At the DFT-PBEsol level, AgCuMgSiSe4 in I-4 (remark: doubtful) shows a static dielectric constant ε_0 of 11.
According to DFT-PBEsol, ordered AlAs0.4Sb0.6 in Imm2 (remark: doubtful) has a static dielectric constant ε_0 of 13.
At the DFT-PBEsol level, CaZnW2O8 in I-4 shows a static dielectric constant ε_0 of 34.
At the DFT-r2SCAN level, K2MgGeSe4 in I-42m ((110)-plane biaxial strain: +1.2%) shows a static dielectric constant ε_0 of 8.
According to DFT-PBEsol, strontium hexafluoroplumbate in R-3 (+2.25% shear, axes [1-100] and [11-20]) (remark: doubtful: the cells may differ in a second way, such as a distortion that only some of them made, so their differences needn't come from the stated change) has a static dielectric constant ε_0 of 5.
At the DFT-r2SCAN level, Ac4SeS3Br4 in I-42m shows a static dielectric constant ε_0 of 12.
At the DFT-r2SCAN level, dipotassium ditelluride in Pbam (remark: doubtful) shows a static dielectric constant ε_0 of 11.
At the DFT-r2SCAN level, 27R-silicon carbide (+2% [0001] uniaxial strain) shows a static dielectric constant ε_0 of 10. Experiment gives unstrained SiC (phase not stated) a static permittivity of 9.72 (300 K).
At the DFT-PBEsol level, Li2CdI4 in C2/m shows a static dielectric constant ε_0 of 8.
According to DFT-r2SCAN, GaSiO3 in P-31m (+1.5% shear, axes [0001] and [11-20]) has a static dielectric constant ε_0 of 8.
According to DFT-PBEsol, aluminum nitride (+1.12% shear, axes [0001] and [11-20]) has a static dielectric constant ε_0 of 9. As measured, unstrained AlN (hexagonal, P63mc) has a static permittivity of 8.9 (at 1 MHz).
At the DFT-PBEsol level, K2CdPbO4 in P2/m (remark: doubtful) shows a static dielectric constant ε_0 of 13.
According to DFT-PBEsol, CuAlSiSe4 in I-4 has a static dielectric constant ε_0 of 10.
According to r2SCAN+D3(BJ), Y3ScO6 in R-3 has a static dielectric constant ε_0 of 13.
At the r2SCAN+D3(BJ) level, SrGaAlTe4 in P4/nbm (remark: doubtful) shows a static dielectric constant ε_0 of 11.
At the DFT-PBEsol level, ZnAlBO4 in I-4 (at 4 gigapascals) shows a static dielectric constant ε_0 of 7.
At the DFT-PBEsol level, NaLiTe in P-62m shows a static dielectric constant ε_0 of 11.
At the DFT-r2SCAN level, GaAl3PAs3 in Cm (-0.5% biaxial strain in the (010) plane) shows a static dielectric constant ε_0 of 11.
According to r2SCAN+D3(BJ)-ATM, Na2Li2CaP2 in R-3m has a static dielectric constant ε_0 of 13.
At the DFT-PBEsol level, BeZn2Se3 in Imm2 shows a static dielectric constant ε_0 of 9.
At the DFT-PBEsol level, ordered Cs1.5Rb0.5S in P-4m2 (at 1.5 gigapascals) shows a static dielectric constant ε_0 of 7.
At the DFT-r2SCAN level, RbLiZrF6 in P312 shows a static dielectric constant ε_0 of 6.
According to DFT-r2SCAN, post-perovskite MgGeO3 in Cmcm (-1% biaxial strain in the (100) plane) has a static dielectric constant ε_0 of 17. In experiments on unstrained MgGeO3 (Pbca), the static permittivity is 6.8 (polycrystal, microwave dielectric measurement).
At the DFT-PBEsol level, zinc-blende quicklime shows a static dielectric constant ε_0 of 7. When CaO (NaCl type, Fm-3m) is measured, the static permittivity is 11.8.